Calculated properties

According to PBEsol, Ba4Au3 [C2/m] has an average volume per atom of 39.8 Å³ per atom.

According to PBEsol, Sr2BiSbV2O10 [No. 1] has an average volume per atom of 15.5 Å³ per atom.

According to PET-OMat-S (machine-learned potential), Ti8Si [No. 139] has an average volume per atom of 16.6 Å³ per atom.

At the MACE-MPA-0+D3(BJ) (machine-learned potential) level, potassium hexafluoroarsenate [No. 12] shows an average volume per atom of 16.1 Å³ per atom. Experimentally, KAsF6 (R-3) has a volume of 14.17 Å³/atom (291 K, diffraction).

At the r2SCAN+rVV10 level, ordered NiTe0.5Se1.5 [No. 166] shows an average volume per atom of 20.3 Å³ per atom.

At the PET-OMat-S (machine-learned potential) level, Al3Nb2 [No. 12] shows an average volume per atom of 16.8 Å³ per atom.

At the PBEsol level, Mo2W4C3 [No. 8] shows an average volume per atom of 12.3 Å³ per atom.

According to r2SCAN, PtI2Br [No. 15] has an average volume per atom of 33.3 Å³ per atom.

According to PBEsol, Li2Ga2SeTe3 [C2] has an average volume per atom of 27.8 Å³ per atom.

At the rVV10 level, ordered TaSe0.75S1.25 [No. 8] shows an average volume per atom of 21.3 Å³ per atom.

According to r2SCAN, NiCuO2 [No. 12] (remark: doubtful) has an average volume per atom of 9.5 Å³ per atom.

According to r2SCAN, Ti2ZnMgO6 [No. 146] has an average volume per atom of 10.3 Å³ per atom.

According to PBEsol, CoZr2Si2 [No. 12] has an average volume per atom of 15.6 Å³ per atom.

At the r2SCAN level, MnHfO4 [No. 13] (remark: not the ground state) shows an average volume per atom of 10.2 Å³ per atom.

According to LDA, InZr3C [No. 12] has an average volume per atom of 18.2 Å³ per atom.

According to MACE-MPA-0 (machine-learned potential), Zn2PdY3 [No. 123] has an average volume per atom of 22.5 Å³ per atom.